Computed values

An In atom (neighbours O at 2.01, 2.07, 2.12, 2.18 and 2.44 Å; nearest metal Zn at 3.00 Å; 4.78 Å from the defect) at an O vacancy (charge +1; the missing O was bonded to 2 In and 1 Zn; nearest metals In at 1.9 Å, In at 2.2 Å, Zn at 2.5 Å, Ga at 3.4 Å and Ga at 3.6 Å) in amorphous-phase InGaZnO₄ was studied in LAK on r²SCAN geometries (remark: not checked against measurements; a learned potential made the glass; the isotropic part lacks core polarization; this form is never the stable one in HSE06), where its a_iso(¹¹⁵In) equals 29.5 MHz, its principal ¹¹⁵In hyperfine coupling constant of least magnitude equals 28.8 MHz, its intermediate-magnitude principal value of the ¹¹⁵In hyperfine tensor equals 29.4 MHz and its ¹¹⁵In A-tensor principal value (largest by absolute value) equals 30.1 MHz. The As_Si-Fᵢ complex in low quartz (SiO₂) (most stable geometry for each charge state) was studied in HSE06 (remark: not checked against measurements), where its charge-state transition level (+1/0) referenced to the VBM equals 0.09 eV, its pressure derivative of the (+1/0) level position above the valence-band maximum equals 161 meV/GPa and its d(EC − ET)/dp, +1/0 level equals -56 meV/GPa. Within HSE06 on r²SCAN geometries, an O atom (bonded to 2 Ga; 1.70 Å from the defect) at interstitial H (charge -1; as a hydroxyl; nearest metals Ga at 2.3 Å, Zn at 2.6 Å, Ga at 2.7 Å, Zn at 2.9 Å and Zn at 3.3 Å) in amorphous In-Ga-Zn-O (In:Ga:Zn = 1:3:2) (remark: such values missed their lab check; a learned potential made the glass; metals trap two of the electrons, and in HSE06 such forms are almost never as stable as charge +1) is found to have a ¹⁷O quadrupole coupling C_Q (eQV_zz/h) of 4.38 MHz. Within r2SCAN, the point defect Tc_Si in Si (charge state -1) (remark: such values missed their lab check; one k-point can split like atoms by about 0.3 eV; the frozen core may make Si's shifts 10 to 20% too large) is found to have an initial-state Si 2p core-level binding-energy shift relative to the perfect crystal, averaged over 4 atoms 2.3 Å from the defect center of -0.81 eV and an initial-state Si 2p core-level binding-energy shift relative to the perfect crystal, averaged over 11 atoms 3.8 Å from the defect center of -0.34 eV. Within transition-state theory on r²SCAN+rVV10, the reaction Ta(NMe2)5 → Ta(NMe2)4* + NMe2* (Ta(NMe2)5 = pentakis(dimethylamido)tantalum) at a full inhibitor layer of bis(dimethylamino)dimethylsilane (bound by SiMe2(NMe2)2 → SiC4H12N* + C2H6N*; 1.3 per nm²) on pristine W(110) (surface cell area 1.48 nm², p = 10 Pa) (remark: not checked against measurements; a product has no bond to the surface, and might desorb; the inhibitors move aside, over an unknown barrier; with estimated vibrations) is found to have a log10 of the net rate per site in s⁻¹ at 150 °C, for this reaction in the absence of competing ones of -32.8, a log10 of the net rate per site in s⁻¹ at 250 °C, for this reaction in the absence of competing ones of -27.7 and a log10 of the net rate per site in s⁻¹ at 350 °C, for this reaction in the absence of competing ones of -24.3. An ordered monolayer of the amine C18H39N (R-NH2 → RNH2*, R = octadecyl) on clean copper (100) surface (2-molecule cell, 4.51 molecules/nm²) was studied in r²SCAN+rVV10 on rev-vdW-DF2 geometries (remark: not checked against measurements), where its SAM formation energy per molecule vs the unfunctionalized surface and gas-phase precursor (negative if exothermic) equals -2.25 eV and its work function of the bare surface equals 4.65 eV. Within LDA, a coherent, periodic (001) multilayer of perovskite-phase SrTiO₃ and BaZrO₃ (3 and 1 cation planes in turn, stress-free, space group Pc, pseudocubic axes a ≤ b) (remark: the same calculation in r2SCAN+rVV10 missed its lab check; the cell is polar, so this may be a frozen ferroelectric's response; omits the quantum motion that keeps real SrTiO3 non-polar) is found to have a soft TO mode frequency for E ∥ a of 135 cm⁻¹, a frequency of the b-polarised soft phonon of 135 cm⁻¹, a soft-mode frequency (E ∥ c) of 154 cm⁻¹, a soft-mode fraction of the ionic dielectric constant along a of 0.12, a ratio of the soft-mode dielectric strength to the ionic permittivity along b of 0.12 and a soft-mode fraction of the ionic dielectric constant along c of 0.33. O interstitial near the amorphous Al₂O₃/amorphous InGaZnO₄ interface (0.5 Å inside a-InGaZnO₄ from interface 1, coordinated by 1 O (q = +2) or by 2 Ga and 1 Zn (q = -2)) was studied in HSE06 (remark: one site in one model), where its net spin polarization N↑ − N↓ in charge state +2 equals 2 μB, its distance from the O atom to its nearest bonded neighbour, O, charge state +2 equals 1.198 Å, its IAO charge on the oxygen atom (q = +2) equals 0.18 e and its Hirshfeld spin population of the most spin-polarized atom, O, charge state +2 equals 1.05 μB. C–O bond scission in CO* to give C* and O* on Mo(110) at a precoverage of 8.9 C/nm² (surface cell area 1.12 nm²) was studied in r²SCAN+rVV10//rev-vdW-DF2 (remark: the same calculation in rev-vdW-DF2 missed its lab check on clean surfaces' barriers; the surface itself rearranges; the layer rearranges into a higher form than its reference, and a lower one may exist; the layer has a lower arrangement that the search missed; may include a further rebuilding of the surface), where its reaction barrier measured from the adsorbed reactant equals 0.80 eV and its reverse activation energy relative to the separately adsorbed products equals 2.58 eV. orthorhombic SrPb (Cmcm) (unit cell chosen so that c < a < b) was studied in RPBE, where its a-axis lattice constant equals 5.200 Å, its lattice constant b equals 12.613 Å and its cell length c equals 4.777 Å. Experiment gives SrPb (Cmcm) a = 5.018, b = 12.23, c = 4.648 Å (diffraction, on the paper's own axes). Within RPBE, hexagonal Li₂Pd (P6/mmm) (remark: the lattice has imaginary phonons at 295 K in one or more functionals) is found to have an a-axis lattice constant of 4.3122 Å and a cell length c of 2.7453 Å. Experiment gives Li2Pd (P6/mmm) a = 4.231, c = 2.733 Å (powder X-ray diffraction). Within RPBE on rescaled r²SCAN geometries, (111) cleavage through a layer of interstitial H in cubic Al (Fm3̄m) (Γ_H = 7.26 nm⁻² (1 per 2 primitive 2D cells), cell charge q = 0, cleaved between atomic planes spaced by 2.30 Å) is found to have a change in relaxed work of separation per H atom (bulk-to-surface segregation energy, negative if embrittling) of -0.54 eV and a relative change in relaxed cleavage energy compared with the pristine crystal of -39.9 %. Within scalar-relativistic r²SCAN, a pair of neutral Rb and In atoms in vacuum (ΔE = E_pair − ΣE_atom, lowest electronic state identified) (remark: not checked against measurements) is found to have an interaction energy at a separation of 1.3 Å of 66.40 eV, an interaction energy at a separation of 1.4 Å of 46.19 eV, an interaction energy at a separation of 1.5 Å of 32.38 eV, an interaction energy at a separation of 1.6 Å of 22.84 eV, an interaction energy at a separation of 1.8 Å of 11.54 eV and an interaction energy at a separation of 2 Å of 5.857 eV. Within RPBE on r²SCAN+rVV10 geometries, a single Ni adatom on free-standing pristine graphene under 6% biaxial tensile strain (remark: the same calculation in r2SCAN+rVV10 missed its lab check) is found to have a −ΔE_ads at the most stable site, relative to the free atom of 1.43 eV and a saddle-point energy for passing through, measured from the free-atom limit of 2.02 eV. A Si atom (bonded to N and 3 C) of intact adsorbed SiMe3(NMe2) on amorphous HfO2 with 6.7 F per nm² (coverage 0.84 per nm²) was studied in PBEsol ΔSCF on r²SCAN+rVV10 geometries (remark: not checked against measurements; one small patch, and a learned potential made the glass; the surface is metastable, as it has a lower form), where its Si 2p3/2 CLS (reference: Si bonded to N and 3 C in SiMe3(NMe2) vapor) equals 0.64 eV. the reaction CH3NCH2CHN(CH2)CH3* → CH3NCH2CH* + CH3NCH2* on Ni/Si-terminated NiSi(111) was studied in r²SCAN+rVV10//rev-vdW-DF2 (remark: the same calculation in rev-vdW-DF2 missed its lab check), where its reaction barrier measured from the adsorbed reactant equals 1.07 eV. the surface reaction RhF₂(ads) + H(ads) → RhF(ads) + HF(ads) on Al/Rh-terminated RhAl(110) was studied in harmonic transition-state theory on r²SCAN+rVV10//rev-vdW-DF2 (remark: the same calculation in rev-vdW-DF2 missed its lab check on barriers; only an estimate, as no saddle converged; further bonds break past the saddle), where its log10 of the forward rate constant in s⁻¹ at 200 °C, per site at unit coverages equals -3.2, its log10 of the forward rate constant in s⁻¹ at 300 °C, per site at unit coverages equals -0.2, its log10 of the forward rate constant in s⁻¹ at 400 °C, per site at unit coverages equals 2.0 and its log10 kb (s⁻¹ per site, unit coverages) at 300 °C equals 10.6. Within r2SCAN, trigonal Ag₅Pb₂O₆ (P3̄1m) (r2SCAN lattice parameters and atomic positions) is found to have an a-axis ρ₀λ figure of merit in the constant-mean-free-path approximation of 41.9 ×10⁻¹⁶ Ω m², a c-axis ρ₀λ figure of merit in the constant-mean-free-path approximation of 80.0 ×10⁻¹⁶ Ω m² and a resistivity-mean free path product ρλ in the constant-λ approximation (from the orientationally averaged conductivity) of 49.8 ×10⁻¹⁶ Ω m². One Ar atom in a-C:H with 36 at.% H (modeled as C₉₆H₅₄) (transition state at the bottleneck of one cell, ring of 27 C atoms, centered 1.47 Å from the nearest atom of the unperturbed glass, shortest contact Ar–H 2.23 Å) was studied in r²SCAN+rVV10 (remark: the glass is a bond-switching model), where its q_Bader(Ar) equals -0.02 e, its largest atomic displacement u_max (glass atoms only) equals 0.91 Å and its E_strain (glass) equals 1.00 eV. the reaction of HF with SiH₂(GeH₃)–GeH₃ (model compound for SiGe) that cleaves the Si–Ge linkage in aqueous solution (3 additional explicit water molecules, 1 M etchant, associative mechanism) was studied in ωB97M-V/SMD//B3LYP-D4 (remark: this method missed its lab check), where its Eel(reactant complex) − Eel(separated reactants) equals -23.3 kJ/mol, its E_elec rel. to isolated reactants (TS1, Si-F formation, 2 × H transfer) equals 27.8 kJ/mol, its electronic energy of formation of the first intermediate (adduct) from the isolated reactants equals 25.6 kJ/mol, its electronic energy of the second transition state (Si–Ge bond breaking) with respect to the isolated reactants equals 45.9 kJ/mol, its electronic energy of IM2 (bond cleaved, new group attached to the centre) with respect to the isolated reactants equals 44.9 kJ/mol and its third-step (H transfer) transition-state electronic energy relative to the reactants at infinite separation equals 45.9 kJ/mol. Within PBE0-D3(BJ)//ωB97X-D3(BJ), the O-atom transfer OsO₄(g) + CO(g) → OsO₃(g) + CO₂(g) (remark: the same calculation in ωB97M-V missed its lab check on transition metals' reaction enthalpies) is found to have a 298 K reaction enthalpy of -129.2 kJ/mol. Within r²SCAN+rVV10, H₂ on the fluorinated β-Ga₂O₃(010) surface carrying 2.9 terminal and 8.7 bridging F atoms per nm² (adsorbed without dissociation, 0.73/nm²) (remark: the surface is metastable, as it has a lower form) is found to have a closest bonding distance of adsorbate H to surface Ga of 2.11 Å and a maximum change in H–H bond length upon adsorption of 0.020 Å. gaseous CHI (name: iodomethylene) was studied in ωB97M-V without VV10//ωB97X-D3(BJ) (remark: a ground state's spin is unsure), where its permanent dipole moment (PDM) equals 1.61 D. a parallel bilayer of WSe2 with its upper layer shifted 1/6 of the cell's long diagonal from AbA AbA stacking (under a vertical pressure of 2 GPa, sites lettered from the bottom, anions in capitals, AbA BcB is at 1/3) was studied in r²SCAN+rVV10 (remark: not checked against measurements), where its total energy (enthalpy under pressure) referenced to AbA BcB stacking equals 81.90 meV per unit cell, its vdW gap d_vdW (atomic plane to atomic plane) equals 3.380 Å and its electrostatic potential jump from the vacuum below to the vacuum above equals -13.9 mV. The reaction RuO4 → RuO3* + O* at a full inhibitor layer of butanethiol (bound by BuSH → C4H9S* + ½ H2; 5.6 per nm²), less one molecule per cell, on bare TiN(100) slab (surface cell area 1.78 nm², p = 10 Pa) was studied in transition-state theory on r²SCAN+rVV10 (remark: not checked against measurements; from a constrained structure, not a true saddle; its electronic state is in doubt; the inhibitors move aside, over an unknown barrier; the reference layer relaxed to a lower form; the top may be a constrained point on the way into the layer; with estimated vibrations), where its log10 of the rate constant of the reverse reaction in s⁻¹ at 250 °C equals -34.0 and its base-10 logarithm of the reactive sticking coefficient, 250 °C equals -0.7. The reaction O-H* + MoO2Cl2 → O-MoO2Cl* + HCl at a full inhibitor layer of ethanol (bound by EtOH + OH* → C2H5O* + H2O; 4.7 per nm²), less one molecule per cell, on non-crystalline Ta₂O₅ with 4.7 surface OH groups per square nanometer (surface cell area 1.27 nm², p = 10 Pa) was studied in transition-state theory on HSE06-D3(BJ)//r²SCAN+rVV10 (remark: not checked against measurements; from a constrained structure, not a true saddle; one patch of a glass that a learned potential made; the products lie above the transition state; the slab has a lower form; with estimated vibrations), where its log10 of the net rate per site in s⁻¹ at 250 °C, for this reaction in the absence of competing ones equals 2.3, its log10 of the net rate per site in s⁻¹ at 400 °C, for this reaction in the absence of competing ones equals 1.7 and its log10 of the net rate per site in s⁻¹ at 550 °C, for this reaction in the absence of competing ones equals 1.2. Within r²SCAN+rVV10, the polar Pca2₁ phase of ZrO₂ with 6.25 cat.% Ba and 6.25 cat.% W (fully relaxed Zr₂₈Ba₂W₂O₆₄ supercell, one special quasi-random structure) (remark: linear only in small fields; functionals disagree widely) is found to have an orientationally averaged static dielectric constant, clamped cell of 37.4, a clamped static relative permittivity along a (long axis) of 25.2, a static dielectric tensor component ε22 at constant strain of 37.9 and a static k value along the polar c axis at fixed strain of 49.1. Within ωB97M-V//r²SCAN+rVV10, SiCl₄ on AlN(0001) with 75% of top Al sites capped by NH₂ and 25% by NH₃ (coverage 1.00 per nm², reacted: split into SiNH2Cl3 (with NH2 from the surface, unbound) and Cl (on Al), 1 Si-Cl bond opened) (remark: not checked against measurements; the slab has an unscreened polarization field; other products may be lower) is found to have an adsorption energy with surface reaction, referenced to the gas-phase molecule (exothermic negative) of -1.48 eV. Within PBEsol + defect scattering theory, Au on Al's site in AuAl2 (Fm-3m) (remark: not checked against measurements; spin-orbit coupling would change it) is found to have a specific residual resistivity (dilute limit) of 4.62 μΩ cm per at.%. The reaction Al(py)* + pyridine(g) → Al(py)2* (py = pyridine) at a top Al atom (originally bonded to 3 F and 3 O) on fluorinated (0001)-oriented alpha-phase Al₂O₃, fluorine areal density 10.2×10¹⁴ cm⁻² (surface: rebuilt, cell area: 1.37 nm²) was studied in RPBE//r²SCAN+rVV10 (remark: not checked against measurements; a state may be metastable; the starting site has a lower form; the surface has many rebuilt forms, and lower ones may exist), where its reaction energy of ligand uptake equals 0.43 eV. Within r²SCAN+rVV10, V_O near the a-SiO₂/1L-MoS₂ interface (2.5 Å into the amorphous SiO2 from interface 1, total charge 0, reaction: among the atoms of Si-Si + a free H atom, a step that breaks S-H and Si-Si and forms Si-O and Si-H) (remark: one path at one site in one model; a more direct path may be much lower; the start was held apart, and is no minimum; may include a change elsewhere in the stack; more than one step, with one saddle converged; not checked against measurements) is found to have an Ea,fwd of 0.31 eV. Gold hopping between interstitial positions in GaN (path: the lowest for long-range travel within one plane, charge +1) was studied in PBEsol (remark: not checked against measurements), where its minimum eigenvalue of ΔPij = Pij(saddle) − ⟨Pij(ground state)⟩, averaged over orientations, P being the elastic dipole tensor (positive for expansion) equals -7.4 eV, its ΔP2 (ΔP1 ≤ ΔP2 ≤ ΔP3), principal values of the saddle-point elastic dipole minus the orientation-averaged ground-state dipole, positive = expansive equals -1.0 eV and its ΔP_max, largest principal elastic dipole of the transition state after subtracting the orientation-averaged ground-state dipole (positive for dilatation of the crystal) equals 12.2 eV.